DFT results

cobaltous fluoride (No. 154)
functional: r2SCAN+U
mean atomic volume: 14 Å³/atom
lab value: CoF2 (P42/mnm): volume 11.68 Å³/atom (293 K, diffraction)

strontium metaborate (No. 5)
functional: PBE
net spin moment: 0.0 Bohr magnetons per atom

LiRaF3 (No. 221)
functional: an optimally tuned hybrid with spin-orbit coupling
calculated bandgap: 11.4 eV

ScBeGa (No. 194)
functional: r²SCAN
mean atomic volume: 15 Å³/atom

NaTl4O2Br (No. 15)
functional: r2SCAN+rVV10
mean atomic volume: 25 Å³/atom

rubidium lead trifluoride (No. 33)
functional: r2SCAN+rVV10
formation energy from the elements: -2.7 eV atom⁻¹

ReCoOs (No. 40)
functional: r²SCAN
maximum atomic magnetic moment μ_max: 1.21 μ_B
saturation magnetization: 0.00 T
Fermi-level spin polarization magnitude: 0.0 %
lowest energy among non-FM spin configurations, referenced to FM: -13 meV per magnetic atom

AgTiF6 (No. 14)
functional: r2SCAN+U
volumetric mass density: 4.17 g/cm^3
E_hull (compound itself excluded from the hull): 68 meV atom⁻¹

wolframite-type magnesium molybdate (No. 13)
functional: PBE
formation energy from the elements: -2.3 eV atom⁻¹
lab value: MgMoO4 (C2/m): formation enthalpy -329.9 kcal/mol (298 K)

MgCd2PI3 (No. 6)
functional: r2SCAN+rVV10
formation energy from the elements: -0.7 eV atom⁻¹

Fe3Co3Si2 (No. 115), transition: Curie
functional: PBE force theorem
paramagnetic Curie temperature θp (force theorem): 1302 K
energy width of the spin-wave dispersion within the force-theorem approach: 703 meV
magnon stiffness calculated with the force theorem: 517 meV Å²

delta-Pd2Al3 (P-3m1)
functional: r²SCAN
mean atomic volume: 16 Å³/atom